According to PBE, cubic aluminum nitride (F-43m) (biaxially strained by -1% in the (111) plane) has a me* of 0.37 m0.
At the vdW-DF-C09 level, PdZrS4 (P2/m) shows a lowest zone-centre optic mode frequency (negative when imaginary) of -97.10 1/cm.
According to HSE06, a sheet of HfO2 has a computed Eg (direct) of 6.667 eV.
At the PET-OMat-S (machine-learned potential) level, AlMnLa2O6 (P4/mmm) (pressurized to 10 GPa) shows an average volume per atom of 11.0 Å³/atom.
In experiments on InSb (zincblende, F-43m), the bulk modulus is 47.4 GPa. At the PET-OMat-S (machine-learned potential) level, wurtzite indium antimonide shows a bulk modulus of 40 GPa.
At the MACE-MPA-0 (machine-learned potential) level, TaSc3O7 (C2221) (biaxially strained by +2% in the (001) plane) shows an average volume per atom of 12.3 Å³/atom.
In the lab, MnNi (Pm-3m) shows a = 2.97 Å (β, cubic, powder, precipitate isolated from aged Fe-Ni-Mn martensite, X-ray diffraction). At the PBEsol level, B2 MnNi (Pm-3m) shows a D_calc of 7.945 g/cm^3, an average distance from each atom to its closest neighbor of 2.489 Å, an a-axis lattice constant of 2.874 Å and an average of the 8 shortest interatomic distances from the Mn site of 2.489 Å.
At the PBE+D3(BJ) level, BiPrS2Cl2 (P4mm) shows an average volume per atom of 22.5 Å³/atom.
In experiments on unstrained Ru7B3 (P63mc), the volume is 11.37 Å³/atom (diffraction). At the PBEsol level, Ru7B3 (P63mc) (-1% biaxial strain in the (10-10) plane) shows an average volume per atom of 11.1 Å³/atom.
According to PET-OMat-S (machine-learned potential), a two-dimensional structure of phosphorus (uniaxial strain of +1.6% parallel to the shortest primitive vector, no Poisson relaxation) (remark: without LO-TO splitting) has a highest-frequency Γ mode without LO–TO splitting of 450 1/cm.
At the PBE level, AlGa2Sc3N6 (Cm) shows a static dielectric constant of 13.6.
According to PET-OMAD-S+D3(BJ) (machine-learned potential), Al3In2Sc3N8 (Cm) (Cm-ordered, unlike-pair fraction 67%) has an average volume per atom of 10.4 Å³/atom.
At the PBEsol level, lanthanum scandate (P3m1) (remark: without LO-TO splitting) shows a highest-frequency Γ mode without LO–TO splitting of 576 1/cm.
At the PBE+D3(BJ) level, VMo2WSe8 (P-6m2) shows a net magnetization of 0.07 μ_B/atom.
At the r2SCAN level, TlCu7O4 (C2/m) shows an average volume per atom of 14.4 Å³/atom.
At the PET-MAD-S 1.6 (machine-learned potential) level, MoZnSr2O6 (Fm-3m) (biaxially strained by -3% in the (110) plane) shows a total energy per atom referenced to zero strain of 20.38 meV per atom and an average in-plane normal stress (+ tensile, − compressive) of -9.194 GPa.
According to PBE, a two-dimensional structure of BiSbSTe2 has a lowest zone-centre optic mode frequency (negative when imaginary) of 38.81 1/cm.
At the B3PW91 level, Al4AsP3 (P-43m) shows a computed Eg of 2.51 eV.
At the PBEsol level, Al3Ga3N5P (Cm) (biaxially strained by +1.5% in the (001) plane) shows an average volume per atom of 12.5 Å³/atom.
As measured, TiSi (Pnma) has a = 6.55, b = 3.64, c = 4.99 Å (published cell of synthetic TiSi, on the paper's own axes). As measured, unstrained TiSi (yeite, FeB type, Pnma) has a density of 4.24 g/cm³ (single crystal, calculated from EBSD cell and empirical formula). At the PBE level, B27 titanium monosilicide (uniaxial [001] strain of -0.75%) shows an a-axis lattice constant of 6.546 Å, a lattice constant b of 3.651 Å, a lattice parameter c of 4.969 Å, a D_calc of 4.247 g/cm^3, an average distance from each atom to its closest neighbor of 2.479 Å and a minimum distance from Si to its nearest neighbors of 2.403 Å.
According to PBEsol, GeSi3 (R3m) (biaxially strained by -1.5% in the (0001) plane) has an a-axis lattice constant of 3.822 Å, a lattice parameter c of 19.12 Å, a D_calc of 3.231 g/cm^3, an average distance from each atom to its closest neighbor of 2.349 Å, a minimum distance from Si to its nearest neighbors of 2.343 Å and a first-shell Si bond distance (max.) of 2.397 Å.
According to PBE, a two-dimensional structure of MoSeTe (uniaxially strained in-plane by +1.5%, normal to a shortest lattice vector, remaining dimensions unchanged) (remark: without LO-TO splitting) has a highest-frequency Γ mode without LO–TO splitting of 313 1/cm.
At the HSEsol level, In7P5As2 (C2) (C2-ordered, unlike-pair fraction 43%) shows a computed Eg (direct) of 0.953 eV.
At the PBE+D3 level, Cd3SSeTe (P3m1) shows an average volume per atom of 29.5 Å³/atom.